First-principles data

| compound | space group | system | theory | volume per atom [Å³ per atom] | experimental value |
|---|---|---|---|---|---|
| bcc Na | - | at 6 GPa | EAM (force field) | 25.7 | Na (Im-3m) at ambient pressure: volume = 39.49 Å³/atom (293 K, diffraction) |
| La$_{2}$PTe | P4/mmm, no. 123 | - | LDA | 29.1 | - |
| rock-salt BaSe | - | at 1 GPa | TPSS | 35.8 | BaSe (Fm-3m) at ambient pressure: volume = 35.94 Å³/atom (diffraction) |
| Sn2Co | I4/mcm | - | r²SCAN | 18.0 | volume = 18.42 Å³/atom (diffraction) |